| formula | space group | system | functional | remark | formation energy from the elements [eV/atom] | measured |
|---|---|---|---|---|---|---|
| WSO6 | R-3, #148 | - | LDA | doubtful: it includes the strain energy of another functional's geometry | -1.7 | - |
| Ga3PSb2 | Imm2, #44 | - | SCAN | doubtful: it includes the strain energy of another functional's geometry | -0.2 | - |
| Sb3GaSeS3Te2 | Cm, #8 | - | rev-vdW-DF2 | - | -0.3 | - |
| NaLiBa2Ca4N2 | Amm2 | - | PBEsol | - | -0.4 | - |
| ordered BiSbS1.5Te1.5 | Cm, #8 | - | r2SCAN+rVV10 | doubtful: it includes the strain energy of another functional's geometry | -0.3 | - |
| ordered InAs0.75P0.25 | P-43m, #215 | - | r²SCAN | - | -0.4 | - |
| ordered In0.5Al0.5P0.5Sb0.125As0.375 | R3m, #160 | - | PET-MAD-S 1.6 (machine-learned potential) | - | -0.5 | - |
| AlI3O9 | P63, #173 | - | MS2 | doubtful: it includes the strain energy of another functional's geometry | -1.0 | - |
| SnGeSi4O12 | C2, #5 | - | MS2 | doubtful: it includes the strain energy of another functional's geometry | -2.5 | - |
| Mg2CdCu3O6 | Cm | - | PBE | - | -1.2 | - |
| CaLi4B2O6 | Pnnm, #58 | - | PBE | - | -2.5 | - |
| LaB12 | Fm-3m, #225 | - | r²SCAN | doubtful: it includes the strain energy of another functional's geometry | -0.2 | - |
| SnSi2Ge3 | Pmn21, #31 | - | rev-vdW-DF2 | doubtful: it includes the strain energy of another functional's geometry | 0.1 | - |
| Fe2P-type Pt2Ge | - | - | rSCAN | doubtful: it includes the strain energy of another functional's geometry | -0.4 | - |
| D019 Al3Y | P63/mmc, #194 | - | PBEsol | - | -0.5 | formation enthalpy -186 kJ/mol (give or take 0.019, at 298 K, by high-temperature Calvet calorimetry) |
| GeBiSbSe4 | R3m, #160 | sheet, 1-layer | r2SCAN+rVV10 | doubtful: it includes the strain energy of another functional's geometry | -0.2 | - |
| delta-GaSe | P63mc, #186 | sheet, 1-layer | PBE | doubtful: it includes the strain energy of another functional's geometry | -0.6 | - |
| calcite-type InBO3 | - | - | PBEsol | doubtful: it includes the strain energy of another functional's geometry | -2.1 | - |
| InLaO3 | R-3c, #167 | - | revPBE | - | -2.4 | - |
| RhAsI | P3m1, #156 | sheet, 1-layer | MACE-MPA-0 (machine-learned potential) | doubtful: it includes the strain energy of another functional's geometry | -0.1 | - |
| ordered W0.5Mo0.5Si2 | C2/m, #12 | - | RPBE | doubtful: it includes the strain energy of another functional's geometry | -0.4 | - |
| Sn2GeSe6 | C2/m | - | PBE+D3(BJ) | - | -0.3 | - |
| Y2LaSe3 | Immm, #71 | - | PET-OMAD-S (machine-learned potential) | - | -1.9 | - |
| Zn2MgS2Se | P3m1, #156 | - | PW91 | doubtful: it includes the strain energy of another functional's geometry | -1.0 | - |
| Ga2Pt5Pd | I4/mmm, #139 | - | vdW-DF-C09 | doubtful: it includes the strain energy of another functional's geometry | -0.4 | - |
| Hg3Pd7Ba2O14 | C2/m, #12 | - | SevenNet-l3i5 (machine-learned potential) | - | -0.8 | - |
| NaLiN2O6 | R-3 | - | rSCAN | doubtful: it includes the strain energy of another functional's geometry | -1.0 | - |
| ordered InAl0.5Ga0.5O3 | R3, #146 | - | PBEsol | - | -2.0 | - |
| Ta3B2 | P4/mbm | - | PET-OMat-S (machine-learned potential) | - | -0.7 | - |
| Nb2MgPb3O9 | P-3m1, #164 | - | PW91 | doubtful: it includes the strain energy of another functional's geometry | -2.1 | - |
| Y3ErNi4Sb4 | P-43m | - | PBEsol | - | -0.9 | - |
| ordered In0.25Ga0.5Al0.25Sb0.75As0.25 | Cm, #8 | - | PBE+D3 | doubtful: it includes the strain energy of another functional's geometry | -0.2 | - |